Computed values

tetragonal Al2Co2Fe2IrNi [P-4m2, tetragonal] by r2SCAN + SOC -> m_orb(Ir) for M ∥ [110] 0.058 Bohr magnetons, m_orb(Al) for M ∥ [110] -0.002 Bohr magnetons
orthorhombic BCCo2La [Cmcm, orthorhombic] by r2SCAN + SOC -> anisotropy constant K 0.12 MJ/m³, magneto-crystalline anisotropy energy E_MCA 0.025 meV per magnetic atom
LaCuOSe [P4/nmm] by GW (G₀W₀@r2SCAN) -> calculated band gap Eg 2.82 eV [measured: band gap = 2.8 eV (powder, diffuse reflectance absorption edge)]
GaAsSeS3 [P1] by r2SCAN+rVV10 -> square root of the a-axis mean-square displacement of Ga at 298 K 0.108 Å, rms displacement of Ga along the b axis at 298 K 0.110 Å, rms vibrational amplitude of gallium in the c direction at 298 K 0.107 Å, square root of the a-axis mean-square displacement of As at 298 K 0.099 Å, rms displacement of As along the b axis at 298 K 0.102 Å, rms vibrational amplitude of arsenic in the c direction at 298 K 0.096 Å
tetragonal Al4Ca2IrPt3 [P-4m2, tetragonal] by DFT-r2SCAN -> Vzz(Ir) 18.1 ×10²¹ V/m², EFG asymmetry (Ir) 0.00
La2PdAuZn4 [Amm2], 197Au Mössbauer spectrum by DFT-r2SCAN -> Au Mössbauer ΔEQ 3.59 mm/s, Vzz(Au) 33.5 ×10²¹ V/m², EFG asymmetry (Au) 0.26
triclinic O8P2SrZr [P-1, triclinic], Nb_{Zr} center by r2SCAN with HSE06 band edges -> trap depth Ec − Et (−/0) 1.26 eV
orthorhombic Cl3Na [Pnma, orthorhombic], hole transport by HSE06 + SOC (remark: The holes are so heavy that they may hop rather than move in bands, which the calculation assumes) -> Seebeck coefficient at 600 K and a carrier concentration of 1e+18 cm⁻³ 854 μV/K, Seebeck coefficient at 600 K and a carrier concentration of 1e+19 cm⁻³ 656 μV/K, Seebeck coefficient at 600 K and a carrier concentration of 1e+20 cm⁻³ 458 μV/K, Seebeck coefficient at 600 K and a carrier concentration of 1e+21 cm⁻³ 264 μV/K
ZrCuSiAs-type LaZnAsO [P4/nmm], N on O's site, in the growth that favours it most by r2SCAN with HSE06 band edges -> formation energy E_f of the defect with charge 0 for a Fermi level at the top of the valence band 1.31 eV, formation energy E_f of the defect with charge -1 for a Fermi level at the top of the valence band 1.33 eV
triclinic FeO12V4 [P1, triclinic] by r2SCAN+U -> V–O nearest-neighbor distance 1.60 Å
orthorhombic CoHgO8Pu2 [Cmmm, orthorhombic] by r2SCAN+U shifted to the HSE06 gap -> coefficient of direct absorption for 589 nm light 33 per μm
monoclinic IrRh2S6 [C2/m, monoclinic], 193Ir Mössbauer spectrum by DFT-r2SCAN -> Ir Mössbauer ΔEQ -2.34 mm/s, Vzz(Ir) -13.6 ×10²¹ V/m², EFG asymmetry (Ir) 0.84
monoclinic Co2Ni8V [C2/m, monoclinic] by r2SCAN + SOC -> anisotropy constant K 0.28 MJ/m³, magneto-crystalline anisotropy energy E_MCA 0.023 meV per magnetic atom, μ₀H_K 1.0 T, magnetic hardness parameter κ 0.84, upper limit of the energy product 99 kJ/m³
RhAu2Ga8 [C2/m], 197Au Mössbauer spectrum by DFT-r2SCAN -> Au Mössbauer ΔEQ 0.78 mm/s, Vzz(Au) 7.34 ×10²¹ V/m², EFG asymmetry (Au) 0.07
trigonal IKNiO6 [P312, trigonal], hole transport by HSE06 + SOC (remark: The holes are so heavy that they may hop rather than move in bands, which the calculation assumes) -> peak thermoelectric power factor per relaxation time at 300 K 9.0 ×10¹⁰ W/(m K² s), peak thermoelectric power factor per relaxation time at 600 K 13 ×10¹⁰ W/(m K² s), peak thermoelectric power factor per relaxation time at 900 K 14 ×10¹⁰ W/(m K² s)
tetragonal AlMgPt2Sr [I-4m2, tetragonal] by DFT-r2SCAN -> Vzz(Pt) -20.7 ×10²¹ V/m², EFG asymmetry (Pt) 0.70
monoclinic O2Zr [P2_1/c, monoclinic], N_{O}–Sr_{Zr} complex by DFT-HSE06 (remark: N_O–Sr_Zr(+5) may not be converged; shallow levels aren't counted) -> upper limit of the stable charge-state range 5 e
Ba6RhO2 [C2/m] by r2SCAN+rVV10 -> total magnetic moment per atom 0.00 μB/atom
3R-AgAlO2, Si_{Al} center, Δμ from equilibrium with the host's decomposition products by r2SCAN with HSE06 band edges (remark: further charges may be stable) -> formation energy E_f of the defect with charge +1 for a Fermi level at the top of the valence band -0.28 eV
monoclinic O7P2Pt [P2_1/c, monoclinic] by r2SCAN + SOC -> intrinsic Seebeck coefficient at 900 K with DOS scattering -1086 μV/K
tetragonal La2Mn2O3Se2 [I4/mmm, tetragonal] by r2SCAN + SOC -> orbital moment μL of Mn for spins parallel to the c axis 0.004 Bohr magnetons, μ_orb of Mn (spins ∥ a) 0.008 Bohr magnetons
rhombohedral InS [R3m, rhombohedral] by DFT-r2SCAN -> m_pol (holes) 0.84 mₑ
hexagonal Ba2RhZn [P6_3/mmc, hexagonal] by r2SCAN+rVV10 -> ρλ product along the least favorable axis 169 ×10⁻¹⁶ Ω m²
monoclinic AuGaV [P2_1/m, monoclinic] by DFT-r2SCAN -> Au quadrupolar coupling constant CQ (absolute value) 248 MHz, frequency of the uppermost Au NQR line 126 MHz
hexagonal C2Cr4GaGe [P-6m2, hexagonal] by DFT-r2SCAN -> paramagnetic Curie–Weiss temperature 349 K
Y4HfIr5 [P4/mmm] by DFT-r2SCAN -> Vzz(Hf) 2.02 ×10²¹ V/m², Hf quadrupolar coupling constant CQ (absolute value) 165 MHz, frequency of the uppermost Hf NQR line 35.3 MHz
Mg6CdZnO8 [P4/mmm] by r2SCAN + SOC -> undoped electrical conductivity over relaxation time along the a axis at 900 K 2.2e-05 ×10¹⁸ per Ω m s, intrinsic σ/τ along c at 900 K 1e-05 ×10¹⁸ per Ω m s
orthorhombic Ga3SnY4 [Imm2, orthorhombic] by DFT-r2SCAN -> N(EF) including spin-orbit coupling 0.52 per eV per atom
monoclinic Ca2MgO6W [P2_1/c, monoclinic], V_{Mg} center by r2SCAN with HSE06 band edges (remark: further charges may be stable) -> trap level Et − Ev (−/2+) 1.29 eV, trap depth Ec − Et (−/2+) 3.56 eV
orthorhombic In2IrMg8 [Immm, orthorhombic] by DFT-r2SCAN -> Vzz(Ir) -12.3 ×10²¹ V/m², EFG asymmetry (Ir) 0.25, Ir quadrupolar coupling constant CQ (absolute value) 244 MHz, frequency of the uppermost Ir NQR line 123 MHz
orthorhombic AuLa2Se [Cmcm, orthorhombic] by r2SCAN+rVV10 -> Vzz(Au) -30.3 ×10²¹ V/m², EFG asymmetry (Au) 0.75, Au quadrupolar coupling constant CQ (absolute value) 401 MHz, frequency of the uppermost Au NQR line 219 MHz
trigonal F6LiNaTc [P-31c, trigonal] by r2SCAN + SOC -> anisotropy constant K 0.92 MJ/m³, magneto-crystalline anisotropy energy E_MCA 0.65 meV per magnetic atom, μ₀H_K 7.5 T, magnetic hardness parameter κ 3.49, upper limit of the energy product 19 kJ/m³